Computed values

With HSE06, we obtain for NaBa3BiO6 in R-3c a calculated widest gap near the Fermi level of 3.657 eV and a calculated gap between filled and empty levels of 3.657 eV. In the lab, undoped Mg2PN3 (Cmc21) shows a band gap of 5.3 eV (powder, N K-edge X-ray emission and absorption spectroscopy). Calculations on an Ir-on-Mg substitution in wurtzite-derived Mg2PN3 (1 out of 12) with LDA (remark: doubtful) yield a calculated widest gap near the Fermi level of 1.346 eV. In the lab, undoped GaN (adamantine) shows a band gap of 3.4 eV (300 K). With HSE06, we obtain for a Co-on-Ga substitution in rock-salt gallium mononitride (with 6.25% cobalt) a calculated widest gap near the Fermi level of 2.095 eV and a calculated gap between filled and empty levels of 2.095 eV. With B1WC, we obtain for a Pb-on-Si substitution (site 1 of 7) in SnGe4Si7 in P3m1 (1 out of 28) a calculated widest gap near the Fermi level of 0.575 eV and a calculated gap between filled and empty levels of 0.575 eV. With HSE06, we obtain for a Bi-on-As substitution in CaGa2As2 in P63/mmc (with 3.57% bismuth) a calculated widest gap near the Fermi level of 0.433 eV and a calculated gap between filled and empty levels of 0.433 eV. Calculations on Mg2Zn5FeSe4Te4 in P3m1 (two solute atoms far from each other) with LDA (remark: doubtful) yield a calculated widest gap near the Fermi level of 0.238 eV. With r2SCAN, we obtain for neutral interstitial Pb in PbCd5S2Se4 in Cm (supercell size: 36 atoms) a calculated widest gap near the Fermi level of 0.652 eV and a calculated gap between filled and empty levels of 0.652 eV. As measured, MoO3 (orthorhombic alpha-MoO3, Pnma) has a band gap of 3.2 eV. With r2SCAN0, we obtain for molybdic anhydride (MoO3) in Pnna a calculated widest gap near the Fermi level of 4.101 eV and a calculated gap between filled and empty levels of 4.101 eV. With r2SCAN+D4, we obtain for Se substituting for Br (site 1 of 3) in K2CuBr3 in Pnma (1 in 24) a calculated widest gap near the Fermi level of 2.314 eV and a calculated gap between filled and empty levels of 0.000 eV. Calculations on neutral Te on the Se site (site 1 of 3) in ordered WSe1.5Te0.5 in P-6m2 (supercell size: 36 atoms) with GW (G0W0 from r2SCAN) yield a calculated widest gap near the Fermi level of 1.164 eV and a calculated gap between filled and empty levels of 1.164 eV. With HSE06, we obtain for Y2ScAlN4 in I-4 a calculated widest gap near the Fermi level of 3.283 eV and a calculated gap between filled and empty levels of 3.283 eV. With PBEsol, we obtain for a neutral O monovacancy in LaLuCu2O2Se2 in P4mm (supercell size: 32 atoms) (remark: doubtful) a calculated widest gap near the Fermi level of 0.423 eV. In the lab, undoped Cu2SiS3 (Cc) shows a band gap of 2.56 eV (powder). With HSE06, we obtain for In substituting for Si in monoclinic Cu2SiS3 in Cc (1 in 6) a calculated widest gap near the Fermi level of 2.208 eV and a calculated gap between filled and empty levels of 0.000 eV. Calculations on an I-on-Br substitution (site 2 of 3) in a sheet of AuAlClBr3 (1 out of 18) with PBEsol yield a calculated widest gap near the Fermi level of 3.130 eV and a calculated gap between filled and empty levels of 3.130 eV. With r2SCAN+rVV10, we obtain for Rb5SrK2Zn4Ge4 in P1 (close pair) a calculated widest gap near the Fermi level of 0.355 eV and a calculated gap between filled and empty levels of 0.000 eV. With OFR2, we obtain for ordered Mg0.2Cd0.4Hg0.4Te in Cm a calculated widest gap near the Fermi level of 0.506 eV and a calculated gap between filled and empty levels of 0.506 eV. With HSE06, we obtain for CaYCuSTe2 in Cmcm a calculated widest gap near the Fermi level of 1.221 eV and a calculated gap between filled and empty levels of 1.221 eV. Measurements on CuInS2 (I-42d) find a band gap of 1.55 eV (bulk). Calculations on chalcopyrite CuInS2 in I-42d with HSE06 yield a calculated widest gap near the Fermi level of 1.290 eV and a calculated gap between filled and empty levels of 1.290 eV. With PBEsol, we obtain for a neutral Zn monovacancy (site 1 of 4) in ordered ZnS0.5Se0.5 in Pmc21 (supercell size: 32 atoms) a calculated widest gap near the Fermi level of 1.444 eV and a calculated gap between filled and empty levels of 0.000 eV. With r2SCANh, we obtain for magnesium selenate (MgSeO4) in I-4 a calculated widest gap near the Fermi level of 6.097 eV and a calculated gap between filled and empty levels of 6.097 eV. With PBE0, we obtain for a neutral Cl interstitial in CsCu2Cl2I in P21/m (24-atom cell) a calculated widest gap near the Fermi level of 2.616 eV, a calculated gap between filled and empty levels of 1.018 eV, a net spin moment of the cell of 1 μB and a largest spin moment on one atom of 0.345 μB. Calculations on Bi substituting for S (next to 1 Cd and 3 Mg) in Mg3Cd4S4Se3 in P1 (1 in 8) with r2SCAN yield a calculated widest gap near the Fermi level of 0.560 eV and a calculated gap between filled and empty levels of 0.560 eV. Calculations on Ge substituting for N (site 3 of 3) in Y2C3N6 in C2/m (1 in 18) with PBE0 yield a calculated widest gap near the Fermi level of 2.339 eV, a calculated gap between filled and empty levels of 2.339 eV, a net spin moment of the cell of 1 μB and a largest spin moment on one atom of 0.088 μB. With r2SCAN, we obtain for Cs2PdH4 in P42/mnm a calculated widest gap near the Fermi level of 3.183 eV and a calculated gap between filled and empty levels of 3.183 eV. With DD-RSH-CAM+SOC, we obtain for Sr5Cu2O8 in I4/mmm a calculated widest gap near the Fermi level of 3.788 eV and a calculated gap between filled and empty levels of 3.788 eV. Calculations on neutral Sb on the In site in a sheet of InSbSe3 (supercell size: 35 atoms) with HISS yield a calculated widest gap near the Fermi level of 1.572 eV and a calculated gap between filled and empty levels of 1.572 eV. With PBEsol, we obtain for a Ge-on-W substitution in tetragonal barium tungsten oxide (with 12.5% germanium) a calculated widest gap near the Fermi level of 4.237 eV and a calculated gap between filled and empty levels of 0.000 eV. With HSE06, we obtain for Ga substituting for Cd (site 2 of 5) in Cd5Zn3S8 in P3m1 (1 in 15) a calculated widest gap near the Fermi level of 1.807 eV and a calculated gap between filled and empty levels of 0.000 eV. With DD-RSH-CAM, we obtain for a S-on-F substitution in lutetium(III) fluoride (LuF3) in Pm-3m (1 out of 24) (remark: doubtful) a calculated widest gap near the Fermi level of 6.351 eV. With DD-RSH-CAM, we obtain for a neutral P-on-N antisite (site 3 of 4) in CaP2N4 in Cc (28-atom cell) a calculated widest gap near the Fermi level of 5.177 eV and a calculated gap between filled and empty levels of 5.177 eV. With HSE06, we obtain for ordered Sc0.375In0.375Ga0.25N in C2/m a calculated widest gap near the Fermi level of 2.467 eV and a calculated gap between filled and empty levels of 2.467 eV. With DD-PBE0, we obtain for TiV2MoO10 in P4 a calculated widest gap near the Fermi level of 2.897 eV and a calculated gap between filled and empty levels of 2.897 eV.